Na8Fe2O7 (P21/c): theory against experiment

### Volume
| source | value | notes |
|---|---|---|
| measured | 13.60 Å³/atom | diffraction |
| r2SCAN+U | 13.33 Å³/atom | calculated |